{"compound": "La4NiIn3", "space_group": "Pmm2", "method": "PBEsol", "volume [Å3/atom]": 28.9}
{"compound": "In₃GaAs₃Sb", "space_group": "Pmm2, orthorhombic", "method": "HSE06", "volume [Å3/atom]": 28.5}
{"compound": "Cr₃W₅ intermetallic", "space_group": "Im3̄m, cubic", "method": "PET-OMat-S (machine-learned potential)", "enthalpy of formation [eV per atom]": 0.06}
{"compound": "hafnium molybdenum selenide HfMo₄Se₁₀", "space_group": "P3̄m1, trigonal", "system": "on the lattice of HfSn4Se10", "method": "r2SCAN+rVV10", "remark": "without LO-TO splitting", "highest optical phonon frequency at Γ [cm^-1]": 219}
{"compound": "Al₄NSb₃", "space_group": "I4̄2m, tetragonal", "system": "+3% uniaxial strain along [110]", "method": "r2SCAN-L", "strain energy [meV/atom]": 6.077, "σ (uniaxial, tension positive) [GPa]": 2.856}
{"compound": "indium gallium antimonide In₂GaSb₃", "space_group": "I4̄m2, tetragonal", "method": "PBEsol", "wavenumber of the lowest-lying optical phonon at the Brillouin zone centre (negative if imaginary) [cm^-1]": 37.17, "Tr(κ_L)/3 at 300 K [W m-1 K-1]": 9.495, "300 K lattice thermal conductivity (LTC) transverse to the c axis [W m-1 K-1]": 10.15, "κ_L along the c axis at 300 K [W m-1 K-1]": 8.182, "isotopically pure lattice thermal conductivity κ_pure at 300 K, averaged over x, y and z [W m-1 K-1]": 9.561}
{"compound": "CsKZnSiTe₄", "space_group": "I222, orthorhombic", "method": "PBEsol", "m_e* [m_0]": 0.35}
{"compound": "Rh₂PdZn₃ intermetallic", "space_group": "P4/mmm, tetragonal", "system": "at 4 GPa", "method": "BEEF-vdW", "volume [Å3/atom]": 13.9}
{"compound": "BaSrI₂Cl₂", "space_group": "R3m, rhombohedral", "method": "rev-vdW-DF2", "enthalpy of formation [eV per atom]": -2.36}
{"compound": "MgYInSiO₆", "space_group": "R3, rhombohedral", "method": "SevenNet-l3i5+D3(BJ) (machine-learned potential)", "isotropic aggregate V_S [km/s]": 3.717, "Debye temperature from elastic constants [K]": 564.4}
{"compound": "AlIn₃N₂PAs", "space_group": "P1, triclinic", "system": "-1% uniaxial strain along [001]", "method": "HSE06", "computed lowest direct band-gap energy E_dir [eV]": 1.016, "strain energy [meV/atom]": 0.746, "σ (uniaxial, tension positive) [GPa]": -1.256}
{"compound": "KAsF₆", "space_group": "R3̄, rhombohedral", "system": "-1.5% uniaxial strain along [0001]", "method": "PBEsol", "strain energy [meV/atom]": 0.357, "σ (uniaxial, tension positive) [GPa]": -0.518}
{"compound": "Hg₂GeSiAs₄", "space_group": "I4̄, tetragonal", "system": "+2% uniaxial strain along [001]", "method": "PET-OMat-S (machine-learned potential)", "remark": "without LO-TO splitting", "highest optical phonon frequency at Γ [cm^-1]": 340}
{"compound": "rhombohedral LaAlO3", "space_group": "R-3c", "system": "-4.5% biaxial strain in the (0001) plane, other dimensions held", "measured": "unstrained LaAlO3 (perovskite, R-3c): band gap 5.6 eV", "method": "HSE06", "computed energy band gap [eV]": 4.94}
{"compound": "titanium indium nitride Ti₂InN", "space_group": "C2/m, monoclinic", "method": "LDA", "N(E) within ~0.4 eV of E_F [states/eV per atom]": 0.586}
{"compound": "wurtzite GaAs", "space_group": "P6₃mc, hexagonal", "system": "-0.5% biaxial strain in the (11-20) plane", "method": "r2SCAN", "strain energy [meV/atom]": 0.647, "average of the two in-plane principal stresses (tension taken as positive) [GPa]": -0.816}
{"compound": "Ti₃MoC₂N₂", "space_group": "Cmmm, orthorhombic", "method": "PBEsol", "wavenumber of the lowest-lying optical phonon at the Brillouin zone centre (negative if imaginary) [cm^-1]": 127.8, "λ_e-ph": 0.641, "mean free path l_e of conduction electrons at 300 K [nm]": 4.021}
{"compound": "lanthanum iridium germanide LaIrGe", "space_group": "P6̄m2, hexagonal", "method": "r2SCAN", "volume [Å3/atom]": 22.6}
{"compound": "Ag3NbSe4", "space_group": "P-43m", "method": "PET-OMat-S (machine-learned potential)", "enthalpy of formation [eV per atom]": -0.45}
{"compound": "Ag4Au2TaNbS8", "space_group": "P-4m2", "system": "-1% biaxial strain in the (001) plane", "method": "r2SCAN", "wavenumber of the lowest-lying optical phonon at the Brillouin zone centre (negative if imaginary) [cm^-1]": 12.79}
{"compound": "Sc₂CuIn intermetallic", "space_group": "P4/mmm, tetragonal", "system": "on the lattice of Sc2AuIn", "method": "HSE06", "N(E) within ~0.2 eV of E_F [states/eV per atom]": 0.487, "avg. Fermi velocity v_F [10⁵ m/s]": 4.902}
{"compound": "orthorhombic tridymite (SiO₂)", "space_group": "C222₁, orthorhombic", "system": "-1% uniaxial strain along [001]", "measured": "unstrained SiO2 (P42/mnm): optical gap 8.75 eV (single crystal, 290 K, optical absorption threshold)", "method": "PBEsol0", "computed lowest direct band-gap energy E_dir [eV]": 8.191}
{"compound": "barium copper oxide BaCu₂O₂", "space_group": "I4₁/amd, tetragonal", "method": "HSE06", "computed energy band gap [eV]": 2.68}
{"compound": "yttrium ruthenium silicide Y₂RuSi₂", "space_group": "P4/mbm, tetragonal", "method": "PET-OMAD-S (machine-learned potential)", "wavenumber of the lowest-lying optical phonon at the Brillouin zone centre (negative if imaginary) [cm^-1]": 10.46}
{"compound": "Rh₃Zn intermetallic", "space_group": "P4/mmm, tetragonal", "method": "PET-OMAD-S (machine-learned potential)", "enthalpy of formation [eV per atom]": -0.15}
{"compound": "AgAlS2", "space_group": "P3m1", "system": "+3% biaxial strain in the (0001) plane, other dimensions held", "measured": "unstrained AgAlS2 (chalcopyrite, I-42d): band gap 3.13 eV", "method": "HISS", "computed energy band gap [eV]": 3.33}
{"compound": "CsPdBr3", "space_group": "C2/m", "system": "+4.5% biaxial strain in the (100) plane", "method": "r2SCAN", "strain energy [meV/atom]": 4.542, "average of the two in-plane principal stresses (tension taken as positive) [GPa]": 0.369}
{"compound": "strontium titanium gallium nitride Sr₂TiGaN", "space_group": "P4/mmm, tetragonal", "method": "SevenNet-l3i5 (machine-learned potential)", "remark": "without LO-TO splitting", "highest optical phonon frequency at Γ [cm^-1]": 208}
{"compound": "Pd₇In intermetallic", "space_group": "I4/mmm, tetragonal", "system": "+3% uniaxial strain along [100], other dimensions held", "method": "HSE06", "remark": "without LO-TO splitting", "highest optical phonon frequency at Γ [cm^-1]": 194}
{"compound": "LiLaOS", "space_group": "P4/nmm, tetragonal", "method": "r2SCAN", "remark": "doubtful: two programs disagree under PBEsol", "κ_L along the c axis at 300 K [W m-1 K-1]": 3.190}
{"compound": "zinc-blende GaN", "system": "-1.2% biaxial strain in the (110) plane", "method": "PET-OMAD-S (machine-learned potential)", "strain energy [meV/atom]": 3.889, "average of the two in-plane principal stresses (tension taken as positive) [GPa]": -4.626}
{"compound": "Rh₂In₂Sn intermetallic", "space_group": "P3̄m1, trigonal", "system": "-1.5% biaxial strain in the (0001) plane", "method": "optB86b-vdW", "computed energy band gap [eV]": 0.00}